CdSnHg₂Se₄ (space group Pmmm), -3% biaxial strain parallel to (001) | PBEsol | mean atomic volume: 22.8 Å³ per atom
Mo (space group Im3̄m) | LDA | mean atomic volume: 15.1 Å³ per atom; vs expt.: volume = 15.57 Å³/atom (diffraction)
SnPbHf₂O₆ (space group Amm2) | SevenNet-0 (machine-learned potential) | mean atomic volume: 14.4 Å³ per atom
BaCaTi2O6 (space group Imm2), -3% uniaxial strain along [100] | rigid-ion Morse (force field) (remark: doubtful) | mean atomic volume: 12.0 Å³ per atom